Experimentally, GeP2Zn (I-42d) has a volume of 20.05 Å³/atom (diffraction). With r2SCAN, we obtain for tetragonal GeP2Zn (space group P-4m2, #115) a volume of 19.9 Å³/atom.
With r2SCAN, we obtain for HfAuGa (space group P-6m2) a volume of 18.1 Å³/atom.
Calculations on PbSO4 (space group Pnma) with r²SCAN+rVV10 yield a volume of 14.3 Å³/atom.
With r2SCAN, we obtain for monoclinic BaO13S4 (space group C2/c, #15) a volume of 14.6 Å³/atom.
Measurements on KZnAs (P63/mmc) find a volume of 26.43 Å³/atom (diffraction). Calculations on KZnAs (space group P63/mmc) with r²SCAN+rVV10 yield a volume of 25.7 Å³/atom.
In the lab, Li5O5Sb (C2/m) shows a volume of 9.64 Å³/atom (diffraction). Calculations on monoclinic Li5O5Sb (space group C2/m, #12) with r2SCAN yield a volume of 9.7 Å³/atom.
With r2SCAN, we obtain for trigonal magnesium beryllium arsenide (MgBe2As2) (space group P-3m1, #164) a volume of 15.9 Å³/atom.
With r2SCAN, we obtain for tetragonal strontium rhodium tantalum oxide (Sr2RhTaO6) (space group I4/m, #87) a volume of 12.5 Å³/atom.
Calculations on α-PtO2 (space group P-3m1) with r²SCAN+rVV10 yield a volume of 11.3 Å³/atom.
With r²SCAN+rVV10, we obtain for tetragonal gallium telluride (Ga2Te3) (space group I41md, #109) a volume of 34.6 Å³/atom.
With r2SCAN, we obtain for orthorhombic AlNO2Zn2 (space group Cmc21, #36) a volume of 11.3 Å³/atom.
In the lab, TmCuB5O10 (Iba2) shows a volume of 9.78 Å³/atom (diffraction). With r2SCAN, we obtain for TmCuB5O10 (space group Ibam) a volume of 9.7 Å³/atom.
With r2SCAN, we obtain for Mg2CdZnO4 (space group I-42m) a volume of 12.8 Å³/atom.
With r2SCAN, we obtain for pyrochlore Nd2O7Tc2 a volume of 13.0 Å³/atom.
With r²SCAN+U+rVV10, we obtain for NH4FeBr3 (space group P1) a volume of 16.4 Å³/atom.
With r2SCAN, we obtain for tetragonal N7P3Sc2 (space group P-421m, #113) a volume of 10.4 Å³/atom.
Calculations on MnVF4 (space group Cmmm) with r²SCAN+U yield a volume of 12.9 Å³/atom.
With r²SCAN+U, we obtain for monoclinic magnesium nickel oxide (Mg2Ni3O8) (space group C2/m, #12) a volume of 9.6 Å³/atom.
With r2SCAN, we obtain for Ba2MgSeO6 (space group Fm-3m) a volume of 12.6 Å³/atom.
With r2SCAN, we obtain for orthorhombic AsMgO5V (space group P212121, #19) a volume of 12.7 Å³/atom.
In experiments on KEuPS4 (Pnma), the volume is 25.82 Å³/atom (168 K, diffraction). With r²SCAN+rVV10, we obtain for KEuPS4 (space group Pnma) a volume of 25.1 Å³/atom.
With r²SCAN+U+rVV10, we obtain for monoclinic cesium iron oxide (Cs6Fe2O5) (space group Cm, #8) a volume of 25.1 Å³/atom.
As measured, Br2La (P63/mmc) has a volume of 33.71 Å³/atom (diffraction). Calculations on 2H-Br2La (space group P63/mmc, #194) with r²SCAN+rVV10 yield a volume of 33.5 Å³/atom.
Calculations on ZnRh2Se4 (space group Fd-3m) with r2SCAN yield a volume of 20.4 Å³/atom.
Calculations on monoclinic zirconium sulfide (Zr2S3) (space group C2/m, #12) with r2SCAN yield a volume of 20.5 Å³/atom.
Calculations on hexagonal ordered Cs2.5Na0.5Bi (space group P63/mmc, #194) with r²SCAN+rVV10 yield a volume of 55.2 Å³/atom.
Calculations on orthorhombic calcium gallium phosphide (CaGaP) (space group Pnma, #62) with r2SCAN yield a volume of 21.7 Å³/atom.
Calculations on orthorhombic lanthanum titanium oxide (La3TiO6) (space group Cmc21, #36) with r²SCAN+U yield a volume of 16.1 Å³/atom.
Calculations on rhombohedral ordered Cd0.5Zn0.5Se0.5S0.5 (space group R3m, #160) with r2SCAN yield a volume of 24.0 Å³/atom.
Calculations on MgZnTeSe (space group R3m) with r²SCAN+rVV10 yield a volume of 27.3 Å³/atom.
In experiments on AgCuS (Pmc21), the volume is 17.58 Å³/atom (13 K, diffraction). Calculations on orthorhombic silver copper sulfide (AgCuS) (space group Pnma, #62) with r2SCAN yield a volume of 17.8 Å³/atom.
With r²SCAN+U, we obtain for AgCrOF4 (space group P-1) a volume of 12.8 Å³/atom.